Calculated properties

compound	space group	system	expt.	theory	volume per atom [Å³/atom]
4Hb-TaS2	P63/mmc	-0.5% biaxial strain in the (0001) plane	unstrained TaS2 (Fmm2): volume 35.06 Å³/atom (diffraction)	HSE06+D3(BJ)	17.7